formula; symmetry; system; theory; remark; result; experiment
CoNiSi2; Pmn21, no. 31; -; DFT-r2SCAN; -; V/N 11.7 Å^3/atom; -
CoW; P-6m2, no. 187; in the WRu lattice; DFT-PBEsol; -; bulk modulus B 168 GPa; -
BaFeO5Y2; Immm, no. 71; -; DFT-PBEsol; -; magnetic moment per atom 0.35 μB/atom; -
AgAlCoCu; I-4m2, no. 119; -2% biaxial strain parallel to (001); EAM (force field); -; V/N 14.3 Å^3/atom; -
alpha-beryllium chloride; Ibam, no. 72; -; DFT (LDA); -; computed lowest direct bandgap 6.171 eV; -
Ge7Si; Pmm2, no. 25; sheared by +1.5% between the [100] and [010] axes; Tersoff (force field); -; lowest optical phonon frequency at Γ (imaginary shown as negative) 109.5 cm-1; -
CsCl-type HgLi; Pm-3m, no. 221; uniaxial strain ∥ [110]: -0.75%; PET-OMat-S (machine-learned potential); -; "energy relative to the unstrained structure 0.189 meV/atom; uniaxial stress σ (positive in tension) -0.442 GPa"; -
NbSe5Te3W3; Cm, no. 8; +2% biaxial strain parallel to (100); rev-vdW-DF2; -; computed E_g 0.00 eV; -
Co2NiSi6; I4/mmm, no. 139; -1% biaxial strain parallel to (001); GFN1-xTB (tight binding); -; V/N 13.9 Å^3/atom; -
Ge3W5; I4/mcm, no. 140; -; DFT-PBEsol; doubtful: the average over energy may be far from the value at the Fermi level itself, and can even change the other way; density of states within about 0.4 eV of the Fermi energy 0.624 states/eV per atom; -
ZrTiO4 (zirconium titanate); P2/c, no. 13; +2% equibiaxial strain in (010), other strain components zero; DFT-r2SCAN; -; "energy relative to the unstrained structure 12.36 meV/atom; average in-plane normal stress (+ tensile, − compressive) 7.409 GPa"; -
Mo2NbReS8; P-6m2, no. 187; -; PBE+D3(BJ); -; E_f -0.90 eV per atom; -
zinc blende niobium mononitride; -; -; MACE-MPA-0 (machine-learned potential); -; E_f -0.77 eV per atom; NbN (phase not stated): formation enthalpy -59 kcal/mol (298 K)
CsCl-type CsI; Pm-3m; at 4 GPa; DFT-r2SCAN; -; "a-axis length 4.320 Å; mass density 5.349 g/cm3; mean NN distance 3.742 Å; d_min(Cs–first shell) 3.742 Å; maximum distance from Cs to its first-shell neighbors 3.742 Å; volume change -17.88 %"; "CsI (CsCl structure, Pm-3m) at ambient pressure: density 4.52 g/cm³ (295 K); CsI (CsCl type, Pm-3m) at ambient pressure: a = 4.571 Å"
Al7As2P4Sb; Cm, no. 8; -; DFT-PBE; doubtful: it includes the strain energy of another functional's geometry; E_f -0.50 eV per atom; -
NbSb2 (niobium diantimonide); C2/m, no. 12; +0.8% biaxial strain parallel to (010); DFT-r2SCAN; -; computed E_g 0.00 eV; -
Hf2NiZn3; P63/mmc, no. 194; -; DFT-PBE; -; E_f -0.27 eV per atom; -
AlGaP2; R3m, no. 160; -; DFT-PBE; doubtful; static dielectric constant κ 13.0; -
Hf2Ni2Sn; P4/mbm, no. 127; uniaxial strain ∥ [001]: +1%; DFT-PBE; -; V/N 17.0 Å^3/atom; -
Mo4S4SeTe3; Pm, no. 6; +1% biaxial strain parallel to (001); PBE0@PBE; -; computed E_g 1.79 eV; -
FH6PSi; -; 2D form; TPSS; -; directionally averaged hole effective mass (harmonic mean) 3.412 mₑ; -
FeNbTe3; P21/m, no. 11; ISPIN = 1; r2SCAN+rVV10; doubtful: it includes the strain energy of another functional's geometry; relative energy vs. the run started from ferromagnetic order 760.2 meV per Fe atom; -
Cd5S3Se2; R3m; -; PET-MAD-S 1.6 (machine-learned potential); -; V/N 26.7 Å^3/atom; -
AgCl2Li; R-3m, no. 166; uniaxial strain ∥ [1-100]: -1.6%; DFT-PBEsol; -; V/N 18.4 Å^3/atom; -
GeSiTi4; P-6m2, no. 187; -; DFT-PBE; -; lowest optical phonon frequency at Γ (imaginary shown as negative) 131.2 cm-1; -
InAl2BSb4; R3m; -; DFT (LDA); -; lowest optical phonon frequency at Γ (imaginary shown as negative) 31.85 cm-1; -
Al3Co6TaTi2; Pmm2, no. 25; -; MACE-MPA-0 (machine-learned potential); without LO-TO splitting; highest optical phonon frequency at Γ 419 cm-1; -
NaCl-type sodium bromide; -; uniaxial strain ∥ [001]: +2%; PBEsol+D3(BJ); -; V/N 24.9 Å^3/atom; unstrained NaBr (Fm-3m): volume 26.65 Å³/atom (305 K, diffraction)
Mo2S3Se; -; 2D form, +1.6% uniaxial strain along the shortest lattice vector, other dimensions fixed; DFT-PBE; -; directionally averaged hole effective mass (harmonic mean) 2.786 mₑ; -
Ga2Mn3N2V3; P-4m2, no. 115; -0.5% biaxial strain parallel to (110); MACE-MPA-0 (machine-learned potential); -; V/N 11.9 Å^3/atom; -
Au2GePSb; Amm2, no. 38; -; DFT-PBEsol; -; V/N 22.0 Å^3/atom; -
NbNiSi; F-43m, no. 216; -; DFT-PBEsol; -; bulk modulus B 192 GPa; -